We ran PBE+D4 on a film, in (112̄0) orientation, of CaAlSi (thickness: approx. 10 Å, indexing: ordered cell) and found that its work function φ is 4.13 eV.
We ran PBE on ε-Ag3Sn (Pmmn) and found that its density of electronic states g(E) within roughly 0.2 eV on either side of the Fermi level is 0.290 states/eV per atom.
When the (111) surface of Au3Cu (Pm-3m) (6.9 Å film) is calculated with WC (remark: doubtful: it includes the strain energy of another functional's geometry), the surface formation energy is 1.11 J m-2.
We ran rev-vdW-DF2 on monoclinic CuFeI₄ (P2/m) and found that its net magnetic moment μ is 0.75 μB/atom.
We ran PBEsol on tetragonal TiCuAl₂(1 1 0) (P4/mmm) (4.0 Å thin film) and found that its avg. NN distance rNN is 2.560 Å, its slab thickness d between the centres of the outermost atoms is 2.353 Å and its shortest interatomic contact is 2.509 Å.
We ran PBEsol on MnFeCo (I4mm) (remark: without LO-TO splitting) and found that its highest Γ-point phonon frequency is 294 cm^-1.
When S-site P (site 6 of 7) in trigonal NbMo₃S₇Se (P3m1) (on 1 of 21 sublattice sites) is calculated with PBE+D3(BJ), the ΔE_sub is 2.18 eV.
We ran MACE-MPA-0 (machine-learned potential) on a neutral Pt vacancy (next to 5 Mo and 7 Pt) in WMo2Pt6 (C2/m) (27-atom cell, from the pure elements) and found that its ΔEf is 2.23 eV.
When fcc cobalt is calculated with r2SCAN, the density of electronic states g(E) within roughly 0.2 eV on either side of the Fermi level is 0.642 states/eV per atom, the Fermi-surface average of vF is 5.476 10⁵ m/s, the electron spin polarization in an energy window around EF is -59.83 % and the maximum local spin moment is 1.942 Bohr magnetons. Experiment gives Co (cubic close-packed (fcc), nanocrystalline, Fm-3m) an ordered moment of 1.8 μB (film, 21.6 nm, for Co, 300 K, SQUID magnetometry).
We ran PET-OMat-S+D3(BJ) (machine-learned potential) on monoclinic ZrSnN₂Cl₂ (C2/m) and found that its E_f is -1.20 eV per atom.
When Cd-site Mg (site 3 of 6) in trigonal ordered CdS₀.₅Se₀.₅ (P3m1) (on 1 of 18 sublattice sites) is calculated with MACE-MPA-0 (machine-learned potential), the ΔE_sub is -1.41 eV.
We ran PBEsol on trigonal Pb₃S₂Se (P3̄m1) and found that its E_f is -0.55 eV per atom.
When a neutral vacant O site (site 3 of 6) in orthorhombic ordered Hf₀.₂₅Zr₀.₇₅O₂ (Pmm2) (relative to the pure elements, supercell of 24 atoms) is calculated with SevenNet-0 (machine-learned potential), the ΔEf is 6.05 eV.
We ran LAK on marcasite-type ruthenium diantimonide(0 1 0) (Pnnm) (6.7 Å thin film) (remark: doubtful: it includes the strain energy of another functional's geometry) and found that its surface formation energy is 0.86 J m-2.
When a film, in (112̄0) orientation, of nickel arsenide (about 7 Å thick, with cobalt in place of the outermost nickel) is calculated with AM05, the work function φ is 4.86 eV.
When rhombohedral NaMoO₂(112̄0) (R3̄m) (8.5 Å thin film) is calculated with r2SCAN, the avg. NN distance rNN is 2.098 Å, the slab thickness d between the centres of the outermost atoms is 7.793 Å and the shortest interatomic contact is 1.972 Å.